Calculated properties

WC gives Cd6SSe5 [P3m1] a calculated widest gap near the Fermi level of 0.516 eV and a calculated gap between filled and empty levels of 0.516 eV.
r2SCAN+rVV10 gives N substituting for O (site 2 of 10) in Ta2NbVO10 [Pm] (5% N) a calculated widest gap near the Fermi level of 0.472 eV and a calculated gap between filled and empty levels of 0.472 eV.
PBE gives In_Au (site 3 of 3) in Au3Zn [Cmce] (4.17% In) a density of states within about 0.4 eV of the Fermi level of 0.261 states/eV per atom.
In the lab, the (110) surface of ZnTe (F-43m) shows an ionisation energy of 5.75 eV ((110) face). WC gives a (110)-oriented surface of sphalerite ZnTe (4.4 Å film) an ionization energy of 5.4 eV.
HSE06@PBE gives a (010)-oriented surface of Rb4PdPtC4 [C2/m] (8.0 Å film) a calculated smallest direct gap of 1.617 eV.
Measurements on BN (cubic, F-43m) find an electron affinity of -0.3 eV. PBE0@PBE gives a two-dimensional structure of BN [P-6m2] (3 layers) an electron affinity of 0.5 eV.
PBE predicts that a (100)-oriented surface of ordered Hf0.5Zr0.5O2 [P2_1] (5.0 Å film) has a calculated band gap of 3.4 eV.
PBE+rVV10L predicts that the (010) surface of ZrTiSi2 [Pmn21] (6.7 Å film) has a calculated band gap of 0.0 eV.
PBEsol predicts that B2NAs [Pm] has a lattice constant a of 5.787 Å, a lattice constant b of 2.838 Å and a lattice constant c of 7.440 Å.
PBE predicts that WMoGe2Si2 [Cm] has a shortest distance between two atoms of 2.635 Å.
PBE predicts that a vanadium dopant on a Ti site in Ba3HfTi2O9 [Pmm2] (1 in 4) has a lattice constant a of 4.095 Å, a lattice constant b of 12.14 Å, a lattice constant c of 4.193 Å, a mean distance from the doped site to its 5 nearest neighbours of 1.965 Å and a change in volume per atom of -0.314 %.
MACE-MPA-0 (machine-learned potential) gives In2AsO5 [P-1] an elastic Debye temperature of 367.0 K.